First-principles data

DFT-PBEsol predicts that Rb at the K position in Ni2KSe2 (No. 139) (site fraction 1/5) has a density of states within about 0.4 eV of the Fermi level of 1.051 states/eV per atom.

DFT-PBEsol predicts that HfZrN2 (P-6m2) has a lattice constant a of 3.142 Å and a lattice constant c of 5.414 Å.

HSE06@PBE predicts that the (10-10) surface of Mg2SnZn3S3Se3 (P31m) (12.1 Å film) has an ionization energy of 5.4 eV.

DFT-PBEsol gives an isolated sheet of Sn2S2TeSe (remark: doubtful: the cell and its end members may not have kept one structure) an energy of mixing from SnSSe and SnSTe as such sheets of 4.083 meV/atom.

DFT (LDA) predicts that the (001) surface of MoGe2 (Pnma) (4.3 Å film) has a work function of 4.1 eV.

DFT-PBEsol predicts that Mn at the Fe position in FeTeSe (No. 31) (12.5% Mn doping) has a net spin moment of the cell of 1 μB and a largest spin moment on one atom of 1.720 μB.

DFT-PBE predicts that vanadium at the Ti position in ilmenite-type TiMnO3 (site fraction 1/8) has a substitution energy of 2.3 eV.

DFT-PBE predicts that In at the Sn position in SnSi2Ge3 (No. 119) (site fraction 1/5) has a lattice constant a of 4.069 Å, a lattice constant c of 17.70 Å, a mean distance from the doped site to its 4 nearest neighbours of 2.615 Å and a change in volume per atom of -0.028 %.

DFT-PBEsol predicts that ZrHfO4(010) surface (No. 59) (d_slab = 5.4 Å) (remark: doubtful: it includes the strain energy of another functional's geometry) has a surface energy of 1.9 J/m2.

r2SCAN+D3(BJ) gives an isolated sheet of PbF4 (No. 139) (1L) (remark: doubtful) a hole mass (harmonic mean over directions) of 4.304 m_e.

r2SCAN+rVV10 gives a sheet of 3R-MoS2 (R3m) (2 layers) (remark: doubtful) a mean electron effective mass of 0.47 m_e.

DFT-PBEsol gives IrNa4O4(001) surface (No. 87) (d_slab = 4.7 Å) a work function of 3.1 eV.

PBE0@PBE predicts that AlBN2(11-20) surface (No. 156) (d_slab = 4.3 Å) has an ionization energy of 6.2 eV.

DFT-PBEsol predicts that NbTiO4(100) surface (No. 65) (d_slab = 6.6 Å) has a work function of 4.7 eV.

DFT-r2SCAN predicts that Ti substituting for V (6-fold site) in V2AlO4 (Imma) (1 in 8) has a substitution energy of -0.7 eV.

DFT-PBEsol gives a neutral vacant Hf site in MoSi2-type CuHf2 (No. 139) (27-atom simulation cell, -1% equibiaxial strain parallel to (001)) a mean outward shift of the defect site's first shell of neighbours of 0.002 Å and a largest shift of a host atom of 0.079 Å.

DFT-HSE06 predicts that monoclinic WMgO4(010) surface (d_slab = 11.5 Å) has a calculated band gap of 5.0 eV. In the lab, WMgO4 (P2/c) shows an optical gap of 4.17 eV (at an unstated temperature, by ultraviolet–visible spectroscopy, on a sample made by solid-state reaction).

DFT-PBEsol predicts that TiGeO4(100) surface (No. 31) (d_slab = 8.7 Å) has a mean distance to the nearest neighbour of 1.803 Å, a distance between the film's outermost nuclei of 7.623 Å and a shortest distance between two atoms of 1.771 Å.

MACE-MPA-0 (machine-learned potential) predicts that Ru3CoSi8 (No. 221) (remark: doubtful: the cell and its end members may not have kept one structure) has an energy of mixing from CoSi2 and RuSi2 in the Fm-3m structure of -3.079 meV/atom.

DFT-PBEsol predicts that MoTiN2(10-10) surface (No. 164) (d_slab = 9.9 Å) (remark: doubtful: it includes the strain energy of another functional's geometry) has a surface energy of 2.2 J/m2.

rev-vdW-DF2 gives As at the S position (site 2 of 3) in TiZrS3Se (No. 156) (site fraction 1/12) a density of states within about 0.4 eV of the Fermi level of 0.345 states/eV per atom.

PET-MAD-S 1.6 (machine-learned potential) predicts that AlGaBi2Sb4 (No. 121) has an elastic constant C11 of 36.79 GPa, an elastic constant C12 of 35.93 GPa, an elastic constant C13 of 35.07 GPa, an elastic constant C33 of 70.63 GPa, an elastic constant C44 of -35.76 GPa and a highest zone-centre vibration of the computed cell of 280.1 cm⁻¹.

PET-OMat-S (machine-learned potential) gives FeCoMnNi (P4mm) a volume of 12 Å³/atom.

rev-vdW-DF2 predicts that a neutral vacant S site (next to 3 Sn) in SnGeSSe (No. 6) (32-atom supercell) has a mean outward shift of the defect site's first shell of neighbours of -0.301 Å and a largest shift of a host atom of 0.439 Å.